First-principles data

* Cu<sub>9</sub>Al<sub>2</sub>In in Immm: PET-OMat-S (machine-learned potential) energy of formation -0.1 eV/atom
* Zr<sub>4</sub>TaNb<sub>3</sub>N<sub>8</sub> in Amm2, neutral Va<sub>N</sub> (next to 1 Nb, 1 Ta and 4 Zr), 32-site supercell: PBEsol density of states within about 0.4 eV of the Fermi level 0.392 states/eV per atom
* Ba<sub>2</sub>Au<sub>6</sub>Ge<sub>3</sub> in P31m, neutral Au<sub>i</sub>, 33-atom supercell, referenced to the pure elements: PET-MAD-S 1.6 (machine-learned potential) defect formation energy 0.0 eV
* SrMgCu2Ga2 in P-3m1, (11-20) surface, 8.5 Å film: HSE12 work function 3.6 eV
* Ba2ZnWO6 in Fm-3m: r2SCAN lattice constant a 8.138 Å; vs expt.: a = 8.118 Å (powder XRD)
* HgSb2 in I41/amd, (110) surface, 8.2 Å film: rMS-RPBEl (remark: doubtful: it includes the strain energy of another functional's geometry) surface energy 0.1 J/m2
* monoclinic ferric arsenate, (010)-oriented surface, 12.2 Å thin film: r2SCAN+rVV10 (remark: not the ground state) ionization energy 7.3 eV
* Sr<sub>2</sub>PtAl in R3m, neutral Sr<sub>i</sub>, 28-site supercell: HSE06 density of states within about 0.4 eV of the Fermi level 0.674 states/eV per atom
* La<sub>8</sub>AgCu<sub>2</sub> in C2/m, (110)-oriented surface, 14.9 Å thin film: HSE06 (remark: doubtful: it includes the strain energy of another functional's geometry) surface energy 0.9 J/m2
* AsSeCl in P3m1: HSE06+D3(BJ) (remark: doubtful: it includes the strain energy of another functional's geometry) energy of formation -0.4 eV/atom
* CsCl-type OsAl, (110)-oriented surface, 10.6 Å thin film: r2SCAN+rVV10 work function 5.0 eV
* Cs<sub>2</sub>RbScF<sub>6</sub> in Fm-3m, (110)-oriented surface, 13.2 Å thin film: LDA (remark: doubtful: it includes the strain energy of another functional's geometry) surface energy 0.3 J/m2
* Ag<sub>2</sub>S<sub>3</sub> in Fdd2, (100)-oriented surface, 6.0 Å thin film: r2SCAN surface energy 0.4 J/m2
* MnFeCo<sub>4</sub>Ni<sub>4</sub> in Pmm2: r2SCAN density of states within about 0.4 eV of the Fermi level 0.871 states/eV per atom, spin polarisation near the Fermi level -65.88 %, largest spin moment on one atom 3.468 μB
* Ti<sub>6</sub>Bi<sub>2</sub>As in P31m, neutral As<sub>Bi</sub>, 27-site supercell: r2SCAN mean outward shift of the defect site's first shell of neighbours -0.156 Å, largest shift of a host atom 0.186 Å
* ScHfAl<sub>4</sub> in F-43m, neutral Va<sub>Hf</sub>, 48-site supercell: r2SCAN density of states within about 0.4 eV of the Fermi level 0.407 states/eV per atom